DFT results

At the HSE03 level, a two-dimensional (2D) nanosheet of ordered Sn0.5Ge0.5Se2 shows an electron affinity (EA) of 5.41 eV.
According to rev-vdW-DF2, a two-dimensional (2D) nanosheet of GeBi2Te4 (R-3m) (2L) has an electron affinity (EA) of 4.42 eV.
At the WC level, the (110) face of B3 aluminum arsenide (10.0 Å slab) shows an electron affinity (EA) of 4.56 eV. In the lab, AlAs (zincblende, F-43m) shows an electron affinity of 3.5 eV (298 K).
At the HSE06 level, the point defect Se_{I} in a sheet of zinc iodide (ZnI2) (substitution level 1/24) shows an electron affinity (EA) of 5.09 eV.
According to HSE06, the (110) face of diamond cubic silicon (H-passivated thin film, t = 5.8 Å) has an electron affinity (EA) of 3.11 eV.
At the LDA level, the (10-10) surface of InAlO3 (P63/mmc) (11.3 Å film) shows an electron affinity (EA) of 4.72 eV.
According to r²SCAN+D3(BJ)-ATM, the (100) face of ordered In0.25Ga0.25Al0.5N (I-4) (4.6 Å slab) has an electron affinity (EA) of 3.43 eV.
According to PBEsol, the (110) face of rubidium sodium titanium fluoride RbNaTiF6 (F-43m) (12.0 Å slab) has an electron affinity (EA) of 4.04 eV.
At the PBE+D3 level, the (100) face of θ-aluminum oxide (C2/m) (11.5 Å slab) shows an electron affinity (EA) of 2.56 eV. Experiment gives Al2O3 (phase not stated) an electron affinity of 1 eV.
At the PBE level, the (001) face of rock-salt lead selenide (6.2 Å slab) shows an electron affinity (EA) of 3.31 eV. Experiment gives PbSe (Fm-3m) an electron affinity of 4.2 eV.
According to PBE, the (110) face of chalcopyrite-type zinc germanium phosphide (7.8 Å slab) has an electron affinity (EA) of 4.62 eV. When ZnGeP2 (I-42d) is measured, the electron affinity is 3.5 eV.
According to r2SCAN, the (111) face of carbon (C) (Fd-3m) (H-passivated thin film, t = 6.2 Å) has an electron affinity (EA) of 0.58 eV.
According to r²SCAN+rVV10, a sheet of WS2 (P63/mmc) (4 layers) has an electron affinity (EA) of 4.07 eV. In the lab, WS2 (R3m) shows an electron affinity of 3.62 eV (film, 1 layer, inverse photoemission with UPS).
At the r²SCAN+D3(BJ) level, the (100) face of ordered ZnS0.8Te0.2 (I-4m2) (5.9 Å slab) (remark: doubtful: the cells may differ in a second way, such as a distortion that only some of them made, so their differences needn't come from the stated change) shows an electron affinity (EA) of 3.55 eV.
At the PBE level, the (10-10) surface of wurtzite CdTe (P63mc) (12.1 Å film) shows an electron affinity (EA) of 4.11 eV. As measured, CdTe (zinc blende, F-43m) has an electron affinity of 4.3 eV.
According to LDA, the (100) face of indium gallium aluminum nitride InGaAlN3 (P2_1) (9.8 Å slab) has an electron affinity (EA) of 4.28 eV.